First-principles data

monoclinic Pb₂UTeO₈ (space group P2₁/c) by HSE06 => calculated smallest valence-to-conduction band separation at the same k-point 3.49 eV, calculated Eg (with SOC) 3.31 eV, calculated spin-orbit-corrected direct band-gap energy 3.31 eV
monoclinic LaYBr₆ (space group C2/m) by HSE06 => calculated smallest valence-to-conduction band separation at the same k-point 4.63 eV, calculated Eg (with SOC) 4.41 eV
monoclinic Tl₂In₂CrCl₆ (space group C2/m) by HSE06 => calculated smallest valence-to-conduction band separation at the same k-point 2.50 eV, calculated Eg (with SOC) 2.47 eV
orthorhombic Rb₂BeGeSe₄ (space group Fddd) by HSE06 => calculated smallest valence-to-conduction band separation at the same k-point 2.80 eV, calculated Eg (with SOC) 2.72 eV
BaCu2SnS4 (space group C2) by HSE06 => calculated smallest valence-to-conduction band separation at the same k-point 2.15 eV, calculated Eg (with SOC) 2.12 eV, calculated spin-orbit-corrected direct band-gap energy 2.14 eV; vs experiment: BaCu2SnS4 (trigonal, P31): band gap = 1.88 eV, band gap = 1.96 eV
trigonal KSrScCl₆ (space group P3̄1c) by r2SCAN+rVV10 => calculated smallest valence-to-conduction band separation at the same k-point 4.62 eV
trigonal K₃NaFe₂O₈ (space group P3̄m1) by HSE06 => calculated smallest valence-to-conduction band separation at the same k-point 3.45 eV
orthorhombic Y₂OTe₂ (space group Ibam) by r2SCAN+rVV10 => calculated smallest valence-to-conduction band separation at the same k-point 1.11 eV, calculated Eg (with SOC) 0.00 eV
triclinic RbSrFe₂Br₈ (space group P1) by HSE06 => calculated smallest valence-to-conduction band separation at the same k-point 1.53 eV
Li2EuGeO2S2 (space group C2) by HSE06 => calculated smallest valence-to-conduction band separation at the same k-point 2.77 eV
triclinic NiVO₃ (space group P1̄) by HSE06 => calculated smallest valence-to-conduction band separation at the same k-point 2.72 eV
tetragonal KTaCl₂F₄ (space group P4₂/mcm) by HSE06 => calculated smallest valence-to-conduction band separation at the same k-point 5.80 eV, calculated Eg (with SOC) 5.66 eV, calculated spin-orbit-corrected direct band-gap energy 5.72 eV
tetragonal CrIrSbO₆ (space group P4₂nm) by r2SCAN+U => calculated smallest valence-to-conduction band separation at the same k-point 0.49 eV
monoclinic LaTaO₄ (space group C2/c) by HSE06 => calculated smallest valence-to-conduction band separation at the same k-point 5.87 eV, calculated Eg (with SOC) 5.69 eV, calculated spin-orbit-corrected direct band-gap energy 5.87 eV
MgHPO3·6H2O (space group R3) by HSE06 => calculated smallest valence-to-conduction band separation at the same k-point 7.64 eV, calculated Eg (with SOC) 7.55 eV
monoclinic C₈H₁₆N₄O₂ (space group P2₁/c) by r2SCAN+rVV10 => calculated smallest valence-to-conduction band separation at the same k-point 4.97 eV
orthorhombic Ba₂Np₂O₇ (space group Imma) by r2SCAN+U => calculated smallest valence-to-conduction band separation at the same k-point 1.26 eV, calculated Eg (with SOC) 1.04 eV
monoclinic Rb₂KTmF₆ (space group C2/m) by HSE06 (remark: 4f levels left out) => calculated smallest valence-to-conduction band separation at the same k-point 8.66 eV
orthorhombic YOF (space group Fddd) by HSE06 => calculated smallest valence-to-conduction band separation at the same k-point 6.77 eV, calculated Eg (with SOC) 6.65 eV; vs experiment: YOF (R-3m): band gap = 7.2 eV (powder)
Cs2Zn4V4O15 (space group C2/c) by HSE06 => calculated smallest valence-to-conduction band separation at the same k-point 4.90 eV, calculated Eg (with SOC) 4.90 eV
LaBiO4 (space group P21/c) by HSE06 => calculated smallest valence-to-conduction band separation at the same k-point 2.20 eV, calculated Eg (with SOC) 2.23 eV, calculated spin-orbit-corrected direct band-gap energy 2.23 eV
monoclinic Na₃BiSiO₄(CO₃) (space group P2₁/m) by r²SCAN => calculated smallest valence-to-conduction band separation at the same k-point 3.96 eV, calculated Eg (with SOC) 3.22 eV
KAgAuBr6 (space group P1) by HSE06 => calculated smallest valence-to-conduction band separation at the same k-point 1.48 eV, calculated Eg (with SOC) 1.03 eV
orthorhombic Rb₂AsF₅ (space group Cmcm) by HSE06 => calculated smallest valence-to-conduction band separation at the same k-point 6.74 eV, calculated Eg (with SOC) 6.62 eV
cubic K₂LaPuO₆ (space group Fm3̄m) by HSE06 => calculated smallest valence-to-conduction band separation at the same k-point 3.36 eV
triclinic C₁₃H₁₀O₃S₄ (space group P1̄) by HSE06 => calculated smallest valence-to-conduction band separation at the same k-point 1.30 eV, calculated Eg (with SOC) 1.25 eV
monoclinic C₈H₁₀N₂O₃ (space group Cc) by HSE06 => calculated smallest valence-to-conduction band separation at the same k-point 3.60 eV, calculated Eg (with SOC) 3.60 eV
orthorhombic Ba₂PtH₆ (space group Cmce) by HSE06 => calculated smallest valence-to-conduction band separation at the same k-point 2.73 eV, calculated Eg (with SOC) 2.62 eV, calculated spin-orbit-corrected direct band-gap energy 2.63 eV
orthorhombic RbAg₂CuSe₂ (space group Pnnm) by HSE06 => calculated smallest valence-to-conduction band separation at the same k-point 1.55 eV, calculated Eg (with SOC) 1.34 eV
monoclinic CH₃O₃ (space group P2₁/c) by HSE06 => calculated smallest valence-to-conduction band separation at the same k-point 5.16 eV, calculated Eg (with SOC) 5.16 eV
cubic EuMgRuH₆ (space group F4̄3m) by HSE06 => calculated smallest valence-to-conduction band separation at the same k-point 1.61 eV
trigonal KBiSnI₆ (space group P312) by HSE06 => calculated smallest valence-to-conduction band separation at the same k-point 2.65 eV, calculated Eg (with SOC) 1.66 eV, calculated spin-orbit-corrected direct band-gap energy 1.68 eV